Computed values

[r2SCAN+rVV10] Sm6Ni15As10 (P63/m): ΔH_f = -0.84 eV per atom
[HSE06+D3] (SF3)(BF4) (Cmc21): atomic volume = 15.8 Å3/atom; vs experiment: (SF3)(BF4) (Pnma): volume = 13.77 Å³/atom (diffraction)
[DFT-r2SCAN] 4H(a)-TaSe2: polarization-dependent reflectance difference (633 nm) = 2 points
[r2SCAN, for the best-conducting or the mean polarisation] KNaAu4 (F-43m) (remark: above a zero of ε1 at 1.07 eV that is too damped to count): first plasmon energy E_p (best-conducting or mean polarisation) = 2.43 eV
[DFT-HSE06] CsAg3Hg2SnAs4Se12 (P-42c): calculated direct band gap = 1.81 eV
[AMSET without the carriers' screening of phonons (r2SCAN's bands fitted to HSE06's, with spin-orbit coupling)] Ge2SbTe2 (R3m), temperature: 300, bands: hse06, carriers: electrons, doping: 19: 1/τ_POP (electrons, pure crystal, 300 K) = 9.4 per ps, Seebeck coefficient calculated with AMSET at room temperature and an electron concentration of 10¹⁹ cm⁻³ = -207 uV/K
[DFT-r2SCAN] Dy3LuO6 (Ia-3): compression modulus = 157 GPa
[the bands' velocities (r2SCAN, with PBEsol's spin-orbit correction)] MgTa3B8 (P6/mmm), spin-orbit: if heavy: unscreened free-carrier plasma energy (r2SCAN meta-GGA, any SOC correction included) = 4.88 eV